| Crystal | Symmetry | Case | Functional | Remark | Result | experimental value |
|---|---|---|---|---|---|---|
| β-Sn3N4 | P63/m | +1% biaxial strain in the (0001) plane | HSE | - | computed lowest direct bandgap 1.258 eV | unstrained Sn3N4 (γ, spinel, Fd-3m): band gap = 1.6 eV (direct, approximate) |
| Ga5AlN6 | No. 8 | - | PBE+D3 | doubtful: it includes the strain energy of another functional's geometry | formation energy from the elements -0.73 eV per atom | - |
| MgSnGe2O7 | No. 5 | - | vdW-DF-C09 | without LO-TO splitting | ω_max(Γ) 900 cm⁻¹ | - |
| Co2Cu | No. 164 | biaxial ε_∥ = +3%, (0001) plane | PET-OMat-S (machine-learned potential) | - | volume per atom 11.6 Å3/atom | - |
| KLaSn2O6 | P4/mmm | - | GGA-PBE | doubtful | hole effective mass m_h* harmonically averaged over directions 2.098 m₀ | - |
| W2MoS4Se2 | - | two-dimensional structure | r²SCAN | - | computed E_g 1.90 eV | - |
| arsenic triselenide (As2Se3) | No. 12 | - | LDA | without LO-TO splitting | ω_max(Γ) 242 cm⁻¹ | - |
| SrPbO3 | I4/mcm | - | GGA-PBEsol | - | formation energy from the elements -1.80 eV per atom | SrPbO3 (Pnma): formation enthalpy = -949.4 kJ/mol (powder, 298.15 K, isoperibol solution calorimetry in 6M HCl) |
| MgLaLuO4 | I4mm | - | GGA-PBE | - | conduction-band effective mass 0.57 m₀ | - |
| PbSi5C4Ge2 | No. 156 | - | GGA-PBEsol | - | density 4.988 g/cm^3; average nearest-neighbour interatomic distance 1.994 angstrom; unit-cell edge length a 3.253 angstrom; lattice constant c 19.64 angstrom; average distance from the Pb site to its 3 nearest neighbors 2.322 angstrom | - |
| PbBrI | - | sheet | GGA-PBE | doubtful | ionization potential 6.86 eV | - |
| CoRu3Ge2Si2 | No. 6 | - | WC | doubtful: it includes the strain energy of another functional's geometry | formation energy from the elements -0.40 eV per atom | - |